Computed values

orthorhombic discandium trisulfide (Sc2S3) in Fddd, C_S center (site 1 of 2), site fraction 1/24 / HSE / calculated largest gap near E_F: 1.820 eV / calculated energy gap between occupied and unoccupied states: 1.820 eV; vs experiment: undoped Sc2S3 (Fddd): band gap = 2.8 eV
rhombohedral Hg3Cd4S6Se in R3m / HISS / calculated largest gap near E_F: 1.007 eV / calculated energy gap between occupied and unoccupied states: 1.007 eV
Ga2Al4As3Sb3 in P3m1 / r2SCAN+D4 / calculated largest gap near E_F: 0.258 eV / calculated energy gap between occupied and unoccupied states: 0.258 eV
rhombohedral barium bismuth oxide, Hf_Ba center, site fraction 1/8 / HSE / calculated largest gap near E_F: 0.719 eV / calculated energy gap between occupied and unoccupied states: 0.000 eV
rhombohedral ZnCaSbH in R3m / HSE / calculated largest gap near E_F: 0.861 eV / calculated energy gap between occupied and unoccupied states: 0.861 eV
orthorhombic AlGaCu2O4 in Imm2, Hg_Cu center (site 2 of 3), site fraction 1/8 / HSE / calculated largest gap near E_F: 0.925 eV / calculated energy gap between occupied and unoccupied states: 0.767 eV / total spin moment per cell: 1 μ_B / largest atomic spin magnetic moment: 0.182 μ_B; vs experiment: undoped CuAl0.5Ga0.5O2 (alloy, R-3m): band gap = 2.84 eV (optical absorption)
rhombohedral CrAgRb2Cl6 in R-3 / HSE / calculated largest gap near E_F: 2.842 eV / calculated energy gap between occupied and unoccupied states: 2.842 eV / largest atomic spin magnetic moment: 2.897 μ_B
tetragonal Ba4SbBiO in I4mm / LDA / calculated largest gap near E_F: 0.556 eV / calculated energy gap between occupied and unoccupied states: 0.556 eV
orthorhombic Cd2SSe in I212121, V_S^{0} center (site 1 of 2), 32-site supercell / DD-RSH-CAM / calculated largest gap near E_F: 2.319 eV / calculated energy gap between occupied and unoccupied states: 2.319 eV
rhombohedral FeLa2LiO6 in R-3, Bi_Li center, site fraction 1/4 / DD-PBE0 (remark: not the ground state; doubtful) / calculated largest gap near E_F: 1.626 eV
Cs2GeP2 in Ibam / HSE / calculated largest gap near E_F: 1.955 eV / calculated energy gap between occupied and unoccupied states: 1.955 eV
triclinic Zr3HfS4Se4 in P1 / r2SCAN+D3(BJ) / calculated largest gap near E_F: 0.820 eV / calculated energy gap between occupied and unoccupied states: 0.820 eV
orthorhombic TaLu2YO7 in Cmcm / CAM-B3LYP / calculated largest gap near E_F: 8.314 eV / calculated energy gap between occupied and unoccupied states: 8.314 eV
argutite (germanium(IV) oxide), Au_Ge center, site fraction 1/8 / CAM-B3LYP (remark: doubtful) / calculated largest gap near E_F: 1.855 eV / total spin moment per cell: 0.000 μ_B / largest atomic spin magnetic moment: 0.000 μ_B; vs experiment: undoped GeO2 (rutile, P42/mnm): band gap = 4.68 eV
monoclinic Zn3HgSe4 in Cm, Al_Hg center (site 2 of 2), with 16.7% aluminum / r²SCAN / calculated largest gap near E_F: 1.077 eV / calculated energy gap between occupied and unoccupied states: 0.000 eV
orthorhombic TiBrI2 in Amm2, Sn_Ti center, site fraction 1/8 / HSE06+D3(BJ) / calculated largest gap near E_F: 1.029 eV / calculated energy gap between occupied and unoccupied states: 1.029 eV
trigonal Zn2Cd4S5Se in P3m1 / MN12-SX / calculated largest gap near E_F: 1.547 eV / calculated energy gap between occupied and unoccupied states: 1.547 eV
cubic Zn3BeSe4 in P-43m, Sb_Zn center, site fraction 1/12 / DD-r2SCANH (remark: doubtful) / calculated largest gap near E_F: 1.521 eV
alpha-CaB2H8 in Fddd, Li_i^{0} center, 44-site supercell / HSE / calculated largest gap near E_F: 6.145 eV / calculated energy gap between occupied and unoccupied states: 0.000 eV
tetragonal Al2GaInN4 in I-42m, Ga_Al^{0} center, 32-site supercell / HSE / calculated largest gap near E_F: 3.058 eV / calculated energy gap between occupied and unoccupied states: 3.058 eV
enargite-type copper(I) tetrathiophosphate, Bi_P center, site fraction 1/4 / GGA-PBEsol / calculated largest gap near E_F: 0.815 eV / calculated energy gap between occupied and unoccupied states: 0.000 eV
rhombohedral Al2Bi2SrO7 in R32 / MVS / calculated largest gap near E_F: 4.105 eV / calculated energy gap between occupied and unoccupied states: 4.105 eV
trigonal AlGa5In2P8 in P3m1 / PBE0 / calculated largest gap near E_F: 2.329 eV / calculated energy gap between occupied and unoccupied states: 2.329 eV
cubic perovskite rubidium calcium hydride, Y_Ca center, with 12.5% yttrium / HSE / calculated largest gap near E_F: 3.644 eV / total spin moment per cell: 1 μ_B / largest atomic spin magnetic moment: 0.091 μ_B
monoclinic Zn6S3Se2Te in Cm / HSE / calculated largest gap near E_F: 2.056 eV / calculated energy gap between occupied and unoccupied states: 2.056 eV
beta-TaNO in P21/c, Re substituting for Ta, 1 in 8 / LDA (remark: doubtful) / calculated largest gap near E_F: 0.975 eV; vs experiment: undoped TaNO (P21/c): band gap = 2.5 eV (approximate value)
TeBr4 in C2/c, neutral Br vacancy (2-fold site), 30-atom cell / DD-r2SCANH (remark: doubtful) / calculated largest gap near E_F: 2.128 eV
rhombohedral zinc monoxide (ZnO) in R3m / GGA-PBEsol / calculated largest gap near E_F: 0.646 eV / calculated energy gap between occupied and unoccupied states: 0.646 eV; vs experiment: ZnO (P63mc): band gap = 3.37 eV (powder, 10 K, photoluminescence)
trigonal InKBr3 in P-3 / DD-r2SCANH / calculated largest gap near E_F: 4.761 eV / calculated energy gap between occupied and unoccupied states: 4.761 eV
NaAgN2O4 in Fdd2, neutral N vacancy (site 2 of 2), 32-atom cell / r²SCAN / calculated largest gap near E_F: 0.945 eV / calculated energy gap between occupied and unoccupied states: 0.945 eV
GaAl2As3 in Cmc21 / GGA-PBEsol / calculated largest gap near E_F: 1.247 eV / calculated energy gap between occupied and unoccupied states: 1.247 eV
cubic barium ferroniobate (Ba2FeNbO6) in Fm-3m, Sn_Nb center, site fraction 1/4 / HSE (remark: not the ground state) / calculated largest gap near E_F: 1.952 eV / calculated energy gap between occupied and unoccupied states: 0.000 eV / total spin moment per cell: 19 μ_B / largest atomic spin magnetic moment: 4.232 μ_B